With DFT-LDA, we obtain for orthorhombic CoPbH$_3$ (Cmcm, #63) ((010) plane strained biaxially by +2.4%) an electronic DOS in a window of about ±0.2 eV centered on the Fermi energy of 0.397 states/eV per atom, an E$_{strain}$ of 6.596 meV/atom and an average in-plane stress (tensile positive) of 4.218 GPa.

With WC, we obtain for a sheet of GeBiSbS4 an ionization potential of 5.84 eV.

Calculations on monoclinic SnSi$_2$O$_6$ (C2, #5) ((010) plane strained biaxially by -2.4%) with MACE-MPA-0 (machine-learned potential) yield an E$_{strain}$ of 5.218 meV/atom and an average in-plane stress (tensile positive) of -2.443 GPa.

With HSE06 hybrid DFT, we obtain for cubic PbTi$_2$SnO$_6$ (Fm-3m, #225) a computed minimum direct band gap of 2.296 eV.

With GLLB-SC, we obtain for monoclinic SnGeSeTe (Pm, #6) (+5.4% shear deformation between [100] and [010]) a computed electronic band gap of 0.82 eV.

With GGA-PBE, we obtain for monoclinic ordered Hf$_{0.5}$Zr$_{0.5}$Cl$_4$ (P2, #3) (remark: doubtful: it includes the strain energy of another functional's geometry) a ΔH$_f$ of -1.91 eV per atom.

With r2SCAN meta-GGA, we obtain for tetragonal BiO$_2$ (dibismuth tetroxide) (I4$_1$/amd, #141) a crystallographic density D$_x$ of 7.590 g/cc, a mean nearest-neighbour distance of 2.219 Å, an a of 4.250 Å, a unit-cell parameter c of 11.68 Å and a shortest distance between bismuth and a neighbouring atom of 2.219 Å.

Calculations on CsCl-type rubidium iodide (Pm-3m, #221) ((001) plane strained biaxially by -2%) with GGA-PBE (remark: without LO-TO splitting) yield a maximum zone-center phonon frequency (no LO-TO splitting) of 64 1/cm. As measured, RbI (Fm-3m) has a highest zone-centre phonon of 76 cm⁻¹ (film, far-infrared transmission).